{"formula": "Cs2RbKCl4", "sg": "P2/m", "xc": "DFT-r2SCAN", "electron effective mass [m_0]": 0.43}
{"formula": "ScZrPSe", "sg": "R3m", "xc": "PET-MAD-S 1.6 (machine-learned potential)", "ΔE_f [eV atom⁻¹]": -1.65}
{"formula": "NbIr7", "sg": "Fm-3m", "case": "same cell size and shape as ZrIr7", "xc": "DFT-r2SCAN", "electrical resistivity at 300 K [μΩ-cm]": 13.0}
{"formula": "ZnO", "case": "(10-10)-plane biaxial strain: -1.5%", "xc": "DFT-PBEsol", "remark": "without LO-TO splitting", "maximum zone-center phonon frequency (no LO-TO splitting) [1/cm]": 535, "measured": "ZnO (P63mc): highest zone-centre phonon 552 cm⁻¹ (the silent B1 mode, at 10 K, by inelastic neutron scattering, on a single crystal)"}
{"formula": "InAl3As2Sb2", "sg": "R3m", "case": "at 6 GPa", "xc": "DD-PBE0", "calculated minimum direct band gap [eV]": 1.290}
{"formula": "Ca4LaY3Zn4", "sg": "Cm", "xc": "SevenNet-0 (machine-learned potential)", "shear sound speed (polycrystalline) [km s⁻¹]": 1.847, "θ_D from elastic constants [K]": 201.5}
{"formula": "NaTbO2", "sg": "I41/amd", "xc": "PBEsol+U", "total magnetic moment per atom [μB per atom]": 1.50}
{"formula": "Au2GeS3", "sg": "Cc", "xc": "DFT-HSE06", "ΔE_f [eV atom⁻¹]": -0.12}
{"formula": "Hf2MoN3", "sg": "Immm", "xc": "PET-MAD-S 1.6 (machine-learned potential)", "remark": "without LO-TO splitting", "maximum zone-center phonon frequency (no LO-TO splitting) [1/cm]": 516}
{"formula": "InB4NSb4", "sg": "R3m", "xc": "r2SCAN+SOC", "near-Fermi-level density of states (DOS, window half-width ≈ 0.2 eV) [states/eV per atom]": 0.055}
{"formula": "AgInTe2", "sg": "P-4m2", "xc": "PET-MAD-S 1.6 (machine-learned potential)", "relative energy E_rel (reference: I-42d structure) [meV atom⁻¹]": 5.86}
{"formula": "Hf2ZnN", "sg": "R-3m", "case": "+1.2% biaxial strain in the (0001) plane", "xc": "DFT-PBEsol", "near-Fermi-level density of states (DOS, window half-width ≈ 0.2 eV) [states/eV per atom]": 0.407, "E_strain [meV atom⁻¹]": 3.738, "mean in-plane normal stress in the tension-positive convention [GPa]": 3.356}